Simulation summary

sudburyite (PdSb) (P63/mmc), Cd substituting for Sb, 1 in 16 by PBE (remark: doubtful: it includes the strain energy of another functional's geometry) => substitution energy 0.0 eV
ordered InP0.8As0.2 (Imm2), (100) slab, d_slab = 4.2 Å by HSE06@PBE => ionization potential 5.7 eV
corundum-type In2O3 (R-3c), neutral O vacancy, 40-atom cell, O-rich by MACE-MPA-0 (machine-learned potential) => ΔE_f 4.2 eV
IrCoCu2Al4 intermetallic (Cmm2), neutral Co on the Al site (CoAl) (site 2 of 3), calculated in a cell of 32 atoms by PBEsol => N(E) within ~0.4 eV of E_F 0.300 states/eV per atom, spin polarization ratio near the Fermi energy -47.74 %, net spin magnetization integrated over the cell 2.89 Bohr magnetons, largest local spin magnetic moment μ_spin 1.804 Bohr magnetons
ordered SnS0.5Se1.5 (P3m1), neutral vacancy on the Se sublattice (VSe) (site 1 of 3), 24-atom supercell, elemental reference states by PBE+D3(BJ) => ΔE_f 1.3 eV
ZnP2O6 (C2/c), (001) surface, 9.5 Å film by PW91 => calculated E_g^dir 2.476 eV
SnSi5C6 (P3m1), neutral Si on the Sn site (SiSn), 48-atom supercell, elemental reference states by PET-OMAD-S+D3(BJ) (machine-learned potential) => ΔE_f -3.2 eV
ordered Na0.5Li0.5Cl (P4/mmm) by LDA => elastic-constant Debye temperature T_D 389.1 K
ordered InTe0.5Se0.5 (P4/mmm) by PBEsol => bulk modulus B 52 GPa
Ta2O5 (Cmmm), (010) surface, 19.7 Å film by PBE => ionization potential 5.6 eV
ordered Ge0.5Si0.5O2 (P-421m), (001) slab, d_slab = 11.2 Å by PBEsol => ionization potential 6.4 eV
ordered MoS1.5Se0.5 (P-3m1) by B3LYP => calculated widest gap in the density of states around E_F 1.331 eV, calculated HOMO-LUMO energy gap ΔE_HL 1.331 eV; vs expt.: MoS1.5Se0.5 (alloy, P63/mmc): optical gap = 1.79 eV (1 layer, photoluminescence)
AlNbN2 (aluminum niobium nitride) (R-3m), (11-20) slab, d_slab = 8.7 Å by r2SCAN+rVV10 => N(E) within ~0.2 eV of E_F 0.157 states/eV per atom
zinc-blende SiC, (110) slab, 12.3 Å slab, dangling bonds saturated with H by HSE06@PBE => calculated E_g^dir 2.762 eV; vs expt.: bulk SiC (cubic, F-43m): smallest direct gap = 6.0 eV (300 K)
TaNb2N3 (tantalum niobium nitride) (P-6m2), neutral N self-interstitial (N_i), 24-atom supercell, elemental reference states by AM05 (remark: doubtful: it includes the strain energy of another functional's geometry) => ΔE_f 4.4 eV
ZrSiN2O (Cc), (010) surface, 5.7 Å film by HSE06 => ionization potential 7.0 eV
PtRhCo4Ni2Al8 (I4/mmm) by LDA (VWN) => calculated band gap E_g 0.0 eV
GeSi2C2Sn (I-4m2), (100) slab, d_slab = 6.9 Å by WC => N(E) within ~0.2 eV of E_F 0.257 states/eV per atom
3R-MoSe2 (R3m), 2D form, 1-layer slab by LDA => electron affinity χ 4.1 eV
4H-SnS2 (P63mc), 2D form, 3 layers thick by HSE06 => calculated band gap E_g 2.3 eV; vs expt.: bulk SnS2 (4-layer polytype, P63mc): band gap = 2.22 eV (optical absorption)
orthorhombic Ag3Sn, (001) slab, d_slab = 5.3 Å by MACE-MPA-0 (machine-learned potential) => surface energy σ 0.5 J/m^2
AgAl6 intermetallic (R-3), (11-20) slab, d_slab = 7.5 Å by revPBE (remark: doubtful: it includes the strain energy of another functional's geometry) => surface energy σ 0.8 J/m^2
SiSe2 (Fdd2) by LDA => hole effective mass (harmonic mean over directions) 1.842 m0
C14 HfAl2 (P63/mmc) by r2SCAN => a-axis length 5.227 Å, lattice parameter c 8.661 Å; vs expt.: a = 5.241, c = 8.674 Å (powder X-ray diffraction)
D03 Fe3Ga (Fm-3m) by r2SCAN => N(E) within ~0.2 eV of E_F 0.920 states/eV per atom, average electron speed at the Fermi level 3.010 10⁵ m/s, spin polarization ratio near the Fermi energy -62.68 %, largest local spin magnetic moment μ_spin 2.512 Bohr magnetons; vs expt.: ordered moment = 2.18 μB (for Fe, 298 K, site D)
A15 V3Si (Pm-3n) by PBEsol => heat of formation -0.5 eV atom⁻¹; vs expt.: formation enthalpy = -185.6 kJ/mol, or -0.4809 eV/atom (powder, calorimetry)
SiGe5C6 (P31m) by PBEsol => cell volume per atom 12 A^3/atom
PbGeBr2I2 (P2/m), 2D form, 1-layer slab by PET-OMat-S (machine-learned potential) (remark: doubtful: it includes the strain energy of another functional's geometry) => heat of formation -0.8 eV atom⁻¹
HfZrTi2O8 (hafnium zirconium titanium oxide) (Pmmm) by SevenNet-0 (machine-learned potential) => cell volume per atom 12 A^3/atom
Rb3AgAu2C6N6 (P-1) by PBE+D3 (remark: doubtful: it includes the strain energy of another functional's geometry) => heat of formation -0.1 eV atom⁻¹
rock-salt SnS (Fm-3m) by PBEsol => highest Γ-point phonon frequency of the simulation cell 109.7 cm⁻¹
Ni2In3 intermetallic (P-3m1), Ga on the In site (GaIn) (6-fold site), 1 in every 18 substituted by r2SCAN (remark: doubtful: it includes the strain energy of another functional's geometry) => substitution energy -0.3 eV